First-principles data

trigonal LiMnVCl$_6$ (space group P312) by r²SCAN+U+rVV10 -> volume per atom 21.7 Å³/atom
orthorhombic SrLuAgTe$_3$ (space group Cmcm) by PBEsol -> volume per atom 28.9 Å³/atom
rhombohedral KIn$_3$S$_4$ (space group R$\bar{3}$m) by r²SCAN -> volume per atom 23.9 Å³/atom
tetragonal UV$_4$P$_2$ (space group P4$_2$/mnm) by r²SCAN -> volume per atom 14.8 Å³/atom
monoclinic K$_3$AgAu$_2$Bi$_2$ (space group C2/m) by r²SCAN+rVV10 -> volume per atom 30.4 Å³/atom
tetragonal BaHgSe$_2$ (space group I4/mcm) by r²SCAN+rVV10 -> volume per atom 31.6 Å³/atom [lab value: BaHgSe2 (Pmc21): volume 30.76 Å³/atom (153 K, diffraction)]
cubic Ti$_2$FeBe (space group Fm$\bar{3}$m) by PBE -> volume per atom 12.9 Å³/atom
tetragonal SrAg$_2$Sn$_2$ (space group I4/mmm) by r²SCAN -> volume per atom 25.7 Å³/atom [lab value: volume 25.58 Å³/atom (diffraction)]
cubic CrMn (space group Pm$\bar{3}$m) by r²SCAN -> volume per atom 14.1 Å³/atom
LiMnTe2 (space group Cm) by r²SCAN -> volume per atom 28.1 Å³/atom
cubic Ra$_2$NiPoO$_6$ (space group Fm$\bar{3}$m) by r²SCAN+U -> volume per atom 14.8 Å³/atom
hexagonal BaCuSb (space group P6$_3$/mmc) by r²SCAN -> volume per atom 29.2 Å³/atom